DFT results

Task: estimate the CAM-B3LYP result for beta-germanium disulfide (on the r2SCAN+rVV10 structure).
Answer: calculated least direct gap 6.33 eV

Q: What does r²SCAN+rVV10 give for orthorhombic tetraindium tritelluride in Pnnm, orthorhombic?
A: The calculated least direct gap is 0.33 eV.
Experimentally, it has a band gap of 0.48 eV (In4Se3 type, orthorhombic, direct).

Q: What does r²SCANh give for monoclinic Cs3Nb2AsSe11 in Cc, monoclinic (on the r2SCAN+rVV10 structure)?
A: The calculated least direct gap is 2.06 eV.

Task: estimate the MS2 result for alpha-NiS in P63/mmc.
Answer: calculated least direct gap 1.33 eV

Q: What does RPBE give for alpha-MgH2 in P42/mnm?
A: The calculated least direct gap is 4.63 eV.

Q: What does r²SCANh give for CdSb-type zinc monoantimonide (on the r2SCAN structure)?
A: The calculated least direct gap is 1.04 eV.

Task: estimate the HSE06 result for trigonal sodium sulfite in P-3, trigonal.
Answer: calculated least direct gap 6.73 eV

Task: estimate the HSE06 result for delafossite copper indium oxide.
Answer: calculated least direct gap 2.65 eV

Task: estimate the HSEsol result for Ba5Ta4O15 in P-3m1.
Answer: calculated least direct gap 4.58 eV

Task: estimate the HISS result for bowieite (rhodium(III) sulfide) (on the r2SCAN structure).
Answer: calculated least direct gap 1.59 eV
Experiment gives it a band gap of 0.8 eV (orthorhombic, thermal gap).

Q: What does r2SCAN give for body-centered orthorhombic beryllium hydride?
A: The calculated least direct gap is 6.00 eV.

Q: What does HSE06 give for rhombohedral Bi2Te3 in R-3m?
A: The calculated least direct gap is 1.17 eV.
Experimentally, it has a smallest direct gap of 0.18 eV.

Task: estimate the MS2 result for Cd4As2Br3 in Pa-3.
Answer: calculated least direct gap 1.39 eV

Task: estimate the HSE06 result for monoclinic Gd(NO3)(OH)2 in P21, monoclinic (on the r2SCAN+rVV10 structure).
Answer: calculated least direct gap 5.60 eV

Q: What does r²SCANh give for monoclinic Bi4O3(BO3)2 in P21/c, monoclinic?
A: The calculated least direct gap is 3.99 eV.
Experimentally, it has a band gap of 3.02 eV.

Task: estimate the QSGW with the vertex result for Ca5(BO3)3F in Cm (on the r2SCAN structure).
Answer: calculated least direct gap 8.62 eV

Q: What does DD-RSH-CAM with spin-orbit coupling give for SrTa2O6 in Pnma (on the r2SCAN structure)?
A: The calculated least direct gap is 6.06 eV.
Experiment gives it a band gap of 4.4 eV (orthorhombic).

Task: estimate the r²SCAN+D3 result for orthorhombic CsSmCdSe3 in Cmcm, orthorhombic (remark: 4f levels left out).
Answer: calculated least direct gap 2.61 eV
Experimentally, CsSmCdSe3 (Cmcm) has a band gap of 2.45 eV (single crystal, (001) face).

Task: estimate the G0W0 from r²SCAN result for monoclinic Pr2Te4O11 in C2/c, monoclinic (on the r2SCAN structure) (remark: 4f levels left out).
Answer: calculated least direct gap 5.55 eV

Task: estimate the r²SCAN with spin-orbit coupling result for Cs2ZnGe3Se8 in P212121 (on the r2SCAN+rVV10 structure).
Answer: calculated least direct gap 1.70 eV
Measurements on it find a band gap of 2.31 eV (orthorhombic).

Task: estimate the PBE0 result for cubic scandium oxide (on the r2SCAN structure).
Answer: calculated least direct gap 6.45 eV
As measured, it has a band gap of 6.0 eV (cubic).

Q: What does QSGW with the vertex give for monoclinic NaAsS2 in P21/c, monoclinic (on the r2SCAN structure)?
A: The calculated least direct gap is 2.70 eV.
Measurements on NaAsS2 (P21/c) find a band gap of 2.23 eV.

Q: What does r²SCANh give for pyrite-type ruthenium dioxide?
A: The calculated least direct gap is 1.13 eV.

Task: estimate the HLE17 result for scheelite-type strontium tungstate (on the r2SCAN structure).
Answer: calculated least direct gap 4.57 eV